1. zinc blende gallium antimonide: vdW-DF-C09 (remark: without LO-TO splitting) highest Γ-point phonon frequency 226 cm⁻¹ [experiment: highest zone-centre phonon = 225.6 cm⁻¹ (zinc blende, Raman scattering)]
2. pyrite-type RuS2 [Pa-3]: PET-OMAD-S (machine-learned potential) incompressibility 173 GPa
3. Cd₂ZnSeTe₂ [Cmc2₁]: PBEsol+D3(BJ) directional harmonic mean hole mass ⟨1/m_h*⟩⁻¹ 0.225 m_0
4. TiTaZnC [R3m]: PBEsol electronic density of states near the Fermi level (within about 0.2 eV) 0.648 states/eV per atom, average Fermi velocity 3.147 10⁵ m/s, modulus of rigidity (Hill average) 87.92 GPa, E_Hill 223.0 GPa, c11 310.1 GPa, c12 89.24 GPa
5. PdNb₂S₄TeSe [Cm]: LDA electronic density of states near the Fermi level (within about 0.4 eV) 0.198 states/eV per atom
6. NaAsH₂ [Cm]: PBEsol average Na-site bond length (5 nearest neighbors) 2.699 angstrom
7. NiPtAl₂ [I4̄m2]: PBEsol ΔH_f -0.78 eV/atom
8. ZrNbRe₂ [P4/mmm], sheared by +1.12% between the [100] and [001] axes: r²SCAN electronic density of states near the Fermi level (within about 0.2 eV) 0.572 states/eV per atom, average Fermi velocity 5.533 10⁵ m/s, E_strain 0.623 meV atom⁻¹, shear stress σ_s 1.077 GPa
9. Ti₃InN [Pm3̄m]: PBEsol mean atomic volume 14.3 Å^3/atom
10. Sr2Bi2O7 [Imma], +0.5% biaxial strain in the (010) plane: HSE06 calculated smallest direct gap 1.865 eV, E_strain 0.481 meV atom⁻¹, ⟨σ_∥⟩ (tension positive) 1.031 GPa
11. CsAgSnCl₆ [P312], sheared by +2.25% between the [112̄0] and [11̄00] axes: HSE06 calculated energy band gap 3.32 eV
12. Cs₂InGaH₄ [Amm2]: PET-OMAD-S+D3(BJ) (machine-learned potential) lowest Γ-point phonon frequency excluding acoustic modes (imaginary reported as negative) 55.09 cm⁻¹